According to DFT (PBEsol), Nb4Ta3 in I4/mmm ((001) plane strained biaxially by -0.8%) has a lowest optical phonon at the zone centre (negative if imaginary) of 39.22 cm⁻¹.

At the DFT (r2SCAN) level, ZnHg2Se2Te in I-4m2 shows a lattice constant a of 4.325 Å, a lattice constant c of 18.54 Å, a density of 7.201 g/cm³, a mean distance to the nearest neighbour of 2.614 Å and a mean distance from Zn to its 4 nearest neighbours of 2.503 Å.

At the optPBE-vdW level, Sr2CN2F2 in P-3m1 (remark: without LO-TO splitting) shows a highest zone-center phonon frequency of 2073 cm⁻¹.

According to DD-RSH-CAM, InCuGeS4 in I-4 has a computed smallest direct gap of 2.896 eV.

According to DFT-LDA, AlYAg in P63/mmc has a formation energy of -0.5 eV per atom.

According to PET-OMat-S (machine-learned potential), Ba2IrZnO6 in Fm-3m (+2% biaxial strain in the (001) plane, other dimensions held) (remark: not the ground state) has an energy relative to the unstrained cell of 8.804 meV/atom and a mean in-plane stress, positive in tension of 4.771 GPa.

At the HSEsol level, ScBa2O3F in P4/nmm shows a volume of 16 Å³ per atom.

According to hybrid DFT (HSE06), GaInCu2S4 in I-4 (uniaxial [110] strain of -0.75%) has a computed smallest direct gap of 1.725 eV, an energy relative to the unstrained cell of 0.294 meV/atom and a uniaxial stress, positive in tension of -0.634 GPa.

At the hybrid DFT (HSE06) level, Zn2HgCdTe4 in Cm (uniaxial [100] strain of +2%) shows a lowest optical phonon at the zone centre (negative if imaginary) of 29.10 cm⁻¹.

According to DFT (r2SCAN), SnCdPb4Te6 in P-3m1 (remark: doubtful) has a mean electron effective mass of 0.13 electron masses.

At the MACE-MPA-0 (machine-learned potential) level, V2MoIr in P4/mmm (remark: without LO-TO splitting) shows a highest zone-center phonon frequency of 243 cm⁻¹.

At the DFT (PBEsol) level, InAuHf in F-43m shows a mean electron effective mass of 0.30 electron masses.

According to r2SCAN0, SnCu2SSe2 in Cmc21 has a computed smallest direct gap of 1.344 eV.

According to hybrid DFT (HSE06), B5N2P2As in R3m has a formation energy of -0.2 eV per atom.

At the HISS level, NbAu3S3Te in R3m shows an elastic Debye temperature of 184.1 K.

At the SOGGA level, Pb2SeTe in P4/nmm ((001) plane strained biaxially by +0.8%) shows a computed smallest direct gap of 0.264 eV. Experimentally, unstrained PbSe0.5Te0.5 (alloy, Fm-3m) has a band gap of 0.3 eV (300 K, optical gap).

According to DFT (PBEsol), ZrV2Nb3 in Imm2 has a density of states within about 0.4 eV of the Fermi level of 1.448 states/eV per atom and an energy of mixing from VNb and ZrNb in the Fd-3m structure of 31.49 meV/atom.

At the DFT (r2SCAN) level, Zr4Sc in I4/m shows a density of states within about 0.4 eV of the Fermi level of 1.381 states/eV per atom.

At the DFT (PBEsol) level, Mg2GeO4 (magnesium orthogermanate) in Imma (using the Mg2SiO4 cell parameters) shows a lowest optical phonon at the zone centre (negative if imaginary) of 154.2 cm⁻¹.

According to r2SCAN+D4, Ba2In2O5 in Ima2 (+2.4% uniaxial strain along [100], other dimensions held) has a mean electronic relative permittivity of 4.181 and a long-wavelength refractive index (mean over directions) of 2.045.

At the DFT-LDA level, Zn3CdS2Se2 in Pm (remark: doubtful: it includes the strain energy of another functional's geometry) shows a formation energy of -0.7 eV per atom.

According to DFT (PBEsol), In2BaTeSe3 in C2 ((100) plane strained biaxially by -1%) has a static dielectric constant of 13.

At the DFT-LDA level, SnIn in P4/mmm (uniaxial [100] strain of +1%) (remark: doubtful: the k-mesh, or the interpolation on it, may be too coarse; without LO-TO splitting) shows a highest zone-center phonon frequency of 93 cm⁻¹.

According to WC, HfAsBi in P4/nmm has a computed band gap of 0.0 eV.